{"formula": "Na5Pt6Ge6", "sg": "Im-3m", "xc": "r2SCAN", "volume [Å^3/atom]": 19}
{"formula": "RbMoO3F", "sg": "P2", "xc": "r2SCAN", "volume [Å^3/atom]": 17}
{"formula": "tetragonal holmium palladium germanide (HoPd2Ge2)", "sg": "I4/mmm", "xc": "r2SCAN", "volume [Å^3/atom]": 18, "measured": "volume 17.78 Å³/atom (diffraction)"}
{"formula": "trigonal yttrium monohydride", "sg": "P-3m1", "xc": "PBEsol", "volume [Å^3/atom]": 17}
{"formula": "elpasolite cesium sodium lanthanum chloride", "sg": "Fm-3m", "xc": "r2SCAN+rVV10", "volume [Å^3/atom]": 32}
{"formula": "hexagonal calcium arsenide (CaAs)", "sg": "P-62m", "xc": "r2SCAN+rVV10", "volume [Å^3/atom]": 26, "measured": "volume 26.39 Å³/atom (diffraction)"}
{"formula": "Zn2ScNbO6", "sg": "R3", "xc": "r2SCAN", "volume [Å^3/atom]": 11}
{"formula": "orthorhombic SnSr2Se3S", "sg": "Ama2", "xc": "r2SCAN+rVV10", "volume [Å^3/atom]": 29}
{"formula": "hexagonal strontium niobium tungsten selenide (SrNb2WSe6)", "sg": "P-62m", "xc": "r2SCAN+rVV10", "volume [Å^3/atom]": 24}
{"formula": "Ba3Te2O9", "sg": "P63/mmc", "xc": "r2SCAN", "volume [Å^3/atom]": 16, "measured": "volume 15.19 Å³/atom (diffraction)"}
{"formula": "Cs2CdO2", "sg": "Ibam", "xc": "HSE06", "volume [Å^3/atom]": 24}
{"formula": "tetragonal ordered Ba0.875Sr0.125", "sg": "P4/mmm", "xc": "r2SCAN", "volume [Å^3/atom]": 64}